First-principles data

Tl2MnSnTe4 (I-42m) was studied in r²SCAN+rVV10, where its volume per atom equals 32.2 Å³/atom. In the lab, it shows a volume of 31.72 Å³/atom (175 K, diffraction). Within r2SCAN, GaHf₄N₂ (P6₃/mmc) is found to have a volume per atom of 15.4 Å³/atom. Within r2SCAN, D011 nickel trialuminide is found to have a volume per atom of 14.3 Å³/atom. Within r2SCAN, AgGaMo₂O₈ (C2/c) is found to have a volume per atom of 11.5 Å³/atom. Within r²SCAN+rVV10, Cs2RbAu3As2 (R-3m) is found to have a volume per atom of 31.8 Å³/atom. rhombohedral bismuth telluride (R-3m) (NM calculation) was studied in r²SCAN+rVV10, where its volume per atom equals 35.2 Å³/atom. Experimentally, Bi2Te3 (R-3m) has a volume of 33.95 Å³/atom (diffraction). Within r2SCAN, OTi₃Zn₂ (P4₁32) is found to have a volume per atom of 13.2 Å³/atom. Within r2SCAN, Mn6Co5Ga (P3m1) is found to have a volume per atom of 11.9 Å³/atom. spinel mercury chromite was studied in r²SCAN+U, where its volume per atom equals 11.8 Å³/atom. As measured, it has a volume of 11.53 Å³/atom (293 K, diffraction). Sr3Ni4In4 (I-43m) was studied in LDA, where its volume per atom equals 21.1 Å³/atom. LaRhTe (F-43m) was studied in r²SCANh, where its volume per atom equals 25.4 Å³/atom. anti-PbCl2-type rubidium sulfide was studied in r2SCAN, where its volume per atom equals 35.2 Å³/atom. In the lab, Rb2S (Fm-3m) shows a volume of 37.31 Å³/atom (diffraction). Within HSE06, AlIn₃N₄ (Cm) is found to have a volume per atom of 14.1 Å³/atom. Ge₃Ti₂Zn (Amm2) was studied in r2SCAN, where its volume per atom equals 15.7 Å³/atom. Within r2SCAN, scandium monotelluride (Fm-3m) is found to have a volume per atom of 25.5 Å³/atom. In the lab, ScTe (P63/mmc) shows a volume of 24.71 Å³/atom (293 K, diffraction). Within r2SCAN, potassium hydrogen disilicate (C2/m) is found to have a volume per atom of 13.7 Å³/atom. Within r2SCAN, Ni3Cu13 (Im-3m) is found to have a volume per atom of 11.2 Å³/atom. Within r2SCAN, Br₃Cs₂O₂Rb₅ (I4/mmm) is found to have a volume per atom of 36.4 Å³/atom. CdMnS₂ (P3m1) was studied in r2SCAN, where its volume per atom equals 23.5 Å³/atom. CCeMn₂Si₂ (P4/mmm) was studied in r2SCAN, where its volume per atom equals 14.2 Å³/atom. I₈K₂Sr₃ (C2/m) was studied in r²SCAN+rVV10, where its volume per atom equals 48.7 Å³/atom. Within r2SCAN, TlCrO3 (Pnma) is found to have a volume per atom of 11.1 Å³/atom. Within r2SCAN, Ca3Mo2O7 (Cmc21) is found to have a volume per atom of 12.6 Å³/atom. Within r2SCAN, AlCTa₃ (Pm-3m) is found to have a volume per atom of 15.6 Å³/atom.